Compound & Space group & Functional & Volume at 300 K with vibrations by a learned potential [Å³ per atom] & experimental value \\
\hline
orthorhombic AgZnAl & Pnma, #62 & a learned potential, at 300 K with vibrations, on a structure that the potential relaxed and DFT didn't & 16.05 & - \\
tetragonal MgRuSb & P4/nmm, #129 & a learned potential, at 300 K with vibrations, on a structure that the potential relaxed and DFT didn't & 19.46 & - \\
cubic Dy4Pd5Bi4 & P-43m, #215 & a learned potential, at 300 K with vibrations, on a structure that the potential relaxed and DFT didn't & 23.20 & - \\
CaSnN2 & Pna21 & a learned potential, at 300 K with vibrations, on a structure that the potential relaxed and DFT didn't & 16.41 & - \\
BaCu2Ge2O7 & Pnma & a learned potential, at 300 K with vibrations, on a structure that the potential relaxed and DFT didn't & 13.83 & volume = 13.83 Å³/atom (diffraction) \\
orthorhombic SrPd5P3 & Cmcm, #63 & a learned potential, at 300 K with vibrations, on a structure that the potential relaxed and DFT didn't & 16.78 & - \\
Pd3Ga & I4/mcm & a learned potential, at 300 K with vibrations, on a structure that the potential relaxed and DFT didn't & 14.56 & - \\
cubic Nd4N3S & Pm-3m, #221 & a learned potential, at 300 K with vibrations, on a structure that the potential relaxed and DFT didn't & 18.49 & - \\
trigonal Li3HgTl2 & P-3m1, #164 & a learned potential, at 300 K with vibrations, on a structure that the potential relaxed and DFT didn't & 19.40 & - \\
orthorhombic dipotassium telluride & Pnma, #62 & a learned potential, at 300 K with vibrations, on a structure that the potential relaxed and DFT didn't & 40.64 & K2Te (Fm-3m): volume = 46.50 Å³/atom (diffraction) \\
hexagonal Zr3Mo2Ga3B & P63/mcm, #193 & a learned potential, at 300 K with vibrations, on a structure that the potential relaxed and DFT didn't & 16.29 & - \\
trigonal CaCu2S2 & P-3m1, #164 & a learned potential, at 300 K with vibrations, on a structure that the potential relaxed and DFT didn't & 17.50 & - \\
tetragonal Ca5Ge3 & I4/mcm, #140 & a learned potential, at 300 K with vibrations, on a structure that the potential relaxed and DFT didn't & 27.58 & volume = 27.69 Å³/atom (diffraction) \\
trigonal Li7Mn2O6F3 & P-31m, #162 & a learned potential, at 300 K with vibrations, on a structure that the potential relaxed and DFT didn't & 8.26 & - \\
ε-FeO(OH) & Pmn21 & a learned potential, at 300 K with vibrations, on a structure that the potential relaxed and DFT didn't & 8.23 & volume = 8.19 Å³/atom (diffraction) \\
NdNi2As2 & I4/mmm & a learned potential, at 300 K with vibrations, on a structure that the potential relaxed and DFT didn't & 16.46 & NdNi2As2 (P4/nmm): volume = 16.15 Å³/atom (diffraction) \\